Computed values

compound; symmetry; case; theory; result; measured
BaSr₂MgSi₂O₈; P3̄m1; point defect V_Si (q = 0); DFT (r2SCAN); total magnetic moment change ΔM upon vacancy formation 0.00 Bohr magnetons; -
LiCaAs; Pnma; -; r2SCAN+rVV10; "shear modulus G 38 GPa; Young's modulus (Y) 90 GPa"; -
Li₃PS₄ (lithium thiophosphate); I4̄2m; -; DFT (r2SCAN); net magnetization 0.00 μB/atom; -
RhZn₈Si₇Sb₁₆; I4̄; -; HSEsol; calculated band gap 0.00 eV; -
monoclinic NaSbS2; C2/c; (010) surface; DFT (r2SCAN); ionization potential (IP) 4.72 eV; -
Ta₄WMn; P4/mmm; -; DFT (r2SCAN); E_form -0.06 eV per atom; -
La₃BiO₆; P2₁/m; -; DFT (r2SCAN); mean atomic volume 16.2 Å³/atom; -
SrAu₂In₂ (302); Pnma; -; DFT (r2SCAN); electron work function 3.75 eV; -
TiMnSb; P4/nmm; -; DFT (r2SCAN); "Wulff shape elongation 1; degree of flatness of the equilibrium particle shape 1.58; proportion of the equilibrium particle surface occupied by the dominant facet type 45 %; mean specific surface energy of the Wulff polyhedron 0.96 J/m^2; formation energy E_f of 5 nm NPs -0.253 eV per atom"; -
ε-silver vanadium oxide; -; -; DFT (r2SCAN); "theoretical density 4.86 g/cm^3; decomposition energy (negative if stable) 4 meV atom⁻¹; cohesive energy 5.39 eV per atom"; -
Sr₃CaTi₄O₁₂ (100); Pm; -; DFT (r2SCAN); surface energy σ 1.22 J/m^2; -
TbCuOS; P4/nmm; -; DFT (r2SCAN); "shear modulus G 45 GPa; Young's modulus (Y) 117 GPa"; -
monoclinic aluminum niobate; -; -; DFT (r2SCAN); "theoretical density 4.33 g/cm^3; decomposition energy (negative if stable) -27 meV atom⁻¹; cohesive energy 6.64 eV per atom"; -
PtSe₂ (platinum diselenide); R3̄m; -; DFT (r2SCAN); E_form -0.46 eV per atom; -
CaRhO₃; Cmcm; -; DFT (r2SCAN); "theoretical density 5.72 g/cm^3; decomposition energy (negative if stable) -24 meV atom⁻¹; cohesive energy 5.13 eV per atom; DOS(E_F) 0.29 per eV per atom"; -
chalcopyrite silver indium sulfide; I4̄2d; -; hybrid DFT (HSE06); "hole Fermi surface complexity factor (HSE06) 1.1; smallest eigenvalue of the HSE06 hole effective mass tensor 0.60 m_e; maximum effective mass of holes over all directions with the HSE06 hybrid functional 1.10 m_e; smallest HSE06 direct gap between the top two valence bands near the band edge 0.10 eV; assured p-type complexity factor at the HSE06 level 1.1; assured hole density-of-states effective mass (HSE06) 0.92 m_e"; -
Mn₄N₃; I4/mmm; -; DFT (r2SCAN); "theoretical density 6.13 g/cm^3; decomposition energy (negative if stable) 27 meV atom⁻¹; cohesive energy 4.46 eV per atom; DOS(E_F) 0.34 per eV per atom"; -
B19 MoIr; -; dilute-limit Ti incorporation; DFT (r2SCAN); "solution enthalpy ΔH_sol of titanium -1.06 eV; enthalpy of dissolution per Ti atom at saturation 0.54 eV; volume change per Ti solute atom 0.6 Å³"; -
Cu3GaTe4; I-42m; -; r2SCAN+rVV10; "theoretical density 6.24 g/cm^3; decomposition energy (negative if stable) 5 meV atom⁻¹; cohesive energy 3.37 eV per atom; DOS(E_F) 0.61 per eV per atom"; -
Ga₇AlAs₈; F4̄3m; -; the study of doping limits (r2SCAN, against HSE06's band edges); "n-type pinning energy below the CBM -0.30 eV; p-type dopability limit above the valence band edge -0.65 eV"; -
L21 Ru₂NbAl; -; -; r2SCAN+rVV10; mean atomic volume 14.5 Å³/atom; volume = 14.43 Å³/atom (diffraction)
NaSi₂N₃; Cmc2₁; -; the study of doping limits (r2SCAN, against HSE06's band edges); "n-type pinning energy below the CBM 1.62 eV; p-type dopability limit above the valence band edge -0.19 eV"; -
MnFe3O5; Cmcm; (130) surface; r2SCAN+U+rVV10; ionization potential (IP) 4.47 eV; -
Sc2ZrN3; Immm; interstitial C; DFT (r2SCAN); "binding energy (BE) of one additional C atom -4.30 eV; change in cell volume induced by one extra carbon atom 13.0 Å³; C-induced change in net cell magnetic moment (one atom added) 0.00 Bohr magnetons"; -